TaCoCuAl (space group P4mm), Fe substituting for Co, 1 in 8; r²SCAN+rVV10; substitution energy E<sub>sub</sub>: 0.5 eV
double perovskite Sr<sub>2</sub>GaTaO<sub>6</sub> (space group No. 225), S substituting for O (S<sub>O</sub>), 1 of 18 replaced; HSE06 hybrid DFT (remark: doubtful: the cell's symmetry or starting geometry may have kept it from a lower structure); substitution energy E<sub>sub</sub>: 4.1 eV
monoclinic Cd<sub>5</sub>STe<sub>4</sub> (space group No. 8), As substituting for Te (As<sub>Te</sub>) (site 4 of 4), 1 of 12 replaced; PBEsol+D3(BJ); substitution energy E<sub>sub</sub>: 1.2 eV
rhombohedral GeSe (space group No. 166), 2D sheet, N = 2 layers; r²SCAN+rVV10; cleavage energy E<sub>cl</sub>: 0.3 J m-2
trigonal SrLaCu<sub>2</sub>As<sub>2</sub> (space group No. 164), neutral Sr-on-La antisite defect (Sr<sub>La</sub>), 24-atom cell, μ<sub>i</sub> = μ<sub>i</sub>(pure element); vdW-DF2 (remark: doubtful: it includes the strain energy of another functional's geometry); E<sub>form</sub>: 0.1 eV
cubic ZrCu<sub>2</sub>Zn (space group No. 225), neutral Zr vacancy (V<sub>Zr</sub>), 32-atom cell, μ<sub>i</sub> = μ<sub>i</sub>(pure element); DFT (PBEsol); E<sub>form</sub>: 1.9 eV
YNi2Zn4 (space group I4/mmm), (100) surface, 9.5 Å film; r²SCAN+rVV10; specific surface energy: 1.6 J m-2
AsP, Si substituting for As (Si<sub>As</sub>) in a sheet, 1 of 24 replaced; GAM; vacuum work function: 4.9 eV
romarchite (SnO), Tl substituting for Sn (Tl<sub>Sn</sub>), x_Tl = 12.5%; OFR2; density of states within about 0.4 eV of the Fermi energy: 0.109 states/eV per atom
cubic VMo (space group No. 227); PET-OMat-S (machine-learned potential); atomic volume: 15 Å³ per atom
Ru5PdGa6 (space group Immm); PET-OMat-S (machine-learned potential); heat of formation: -0.3 eV/atom
Mg2CdZnSe4 (space group Cm), (010) surface, 6.3 Å film; MACE-MPA-0 (machine-learned potential); specific surface energy: 0.3 J m-2
rhombohedral NiAgCu<sub>2</sub> (space group No. 160), (11-20)-oriented surface, 6.6 Å thick layer; HSE06 hybrid DFT (remark: doubtful); vacuum work function: 4.1 eV
orthorhombic GaAlBAs<sub>3</sub> (space group No. 44); HISS; calculated E<sub>g</sub>: 1.7 eV
TlAlI4 (space group P21/c), Se substituting for I (site 1 of 4), 1 in 16; r2SCAN meta-GGA; total spin moment m<sub>s</sub> of the cell: 1 Bohr magnetons; largest on-site spin moment: 0.378 Bohr magnetons
monoclinic Ba<sub>2</sub>V<sub>2</sub>O<sub>7</sub> (space group No. 12); GW (G0W0 from r²SCAN); calculated min. direct gap: 6.243 eV; vs lab value: Ba2V2O7 (P-1): band gap = 3.09 eV (powder, UV-visible absorption edge)
tetragonal RhPt<sub>2</sub>Ni<sub>2</sub>Al<sub>5</sub> (space group No. 123), (110)-oriented surface, 6.2 Å thick layer; DFT (PBEsol); specific surface energy: 1.6 J m-2
Ca2Zn4InGa3 (space group P-4m2), neutral Zn vacancy (site 3 of 3), 30-atom cell, from the pure elements; r2SCAN meta-GGA; E<sub>form</sub>: 0.8 eV
rhombohedral CdInAsS (space group No. 160), Zn substituting for Cd (Zn<sub>Cd</sub>), 1 of 7 replaced; DFT (PBEsol); substitution energy E<sub>sub</sub>: -0.1 eV
rhombohedral Au<sub>4</sub>In<sub>5</sub>Sn<sub>3</sub> (space group No. 160); vdW-DF-cx; density of states within about 0.4 eV of the Fermi energy: 0.358 states/eV per atom
monoclinic YbFeGe (space group No. 12), (010)-oriented surface, 4.1 Å thick layer; DFT (PBEsol); vacuum work function: 3.6 eV
Mg2Ni3P (space group P63/mmc), (10-10) surface, 8.5 Å film; BEEF-vdW (remark: doubtful: it includes the strain energy of another functional's geometry); specific surface energy: 1.5 J m-2
trigonal Zn<sub>3</sub>S<sub>2</sub>Se (space group No. 156), (11-20)-oriented surface, 5.8 Å thick layer; r2SCAN meta-GGA; IP: 6.1 eV
tetragonal Ca<sub>4</sub>Mg (space group No. 114); DFT (PBEsol); density of states within about 0.2 eV of the Fermi energy: 1.254 states/eV per atom
TaVRh6 (space group P4/mmm); r²SCAN+D3(BJ)-ATM; density of states within about 0.4 eV of the Fermi energy: 0.593 states/eV per atom
tetragonal K<sub>2</sub>CdGeO<sub>4</sub> (space group No. 82), (100)-oriented surface, 8.8 Å thick layer; r²SCAN+D3(BJ)-ATM; specific surface energy: 0.7 J m-2
tetragonal CsIF (space group No. 139), (101)-oriented surface, 8.5 Å thick layer; HISS; conduction band minimum below the vacuum level: 2.1 eV
monoclinic TiTa<sub>2</sub>VSi<sub>8</sub> (space group No. 5), neutral Si vacancy (Vac<sub>Si</sub>) (next to 2 Si, 4 Ta and 2 V), 36-atom supercell; HSE06 hybrid DFT; density of states within about 0.4 eV of the Fermi energy: 0.272 states/eV per atom; spin polarization near E<sub>F</sub>: 0.21 %; total spin moment m<sub>s</sub> of the cell: 2.718 Bohr magnetons; largest on-site spin moment: 1.028 Bohr magnetons
tetragonal La<sub>2</sub>Zr<sub>2</sub>O<sub>5</sub>Te<sub>2</sub> (space group No. 139); r2SCAN meta-GGA; atomic volume: 21 Å³ per atom
RhPtSi (space group F-43m), neutral Pt-on-Rh antisite, 48-atom cell, from the pure elements; WC (remark: doubtful: it includes the strain energy of another functional's geometry); E<sub>form</sub>: -0.1 eV
tetrataenite (NiFe), Ir substituting for Fe (Ir<sub>Fe</sub>), 1 of 16 replaced; PBEsol+DMFT; largest long-lived d-shell local moment in the paramagnetic state: 2.233 Bohr magnetons; highest instantaneous on-site magnetic moment of the d electrons: 2.576 Bohr magnetons
tetragonal TaCo<sub>3</sub> (space group No. 139); DFT (PBEsol); atomic volume: 12 Å³ per atom; vs lab value: TaCo3 (Pm-3m): volume = 12.36 Å³/atom (diffraction)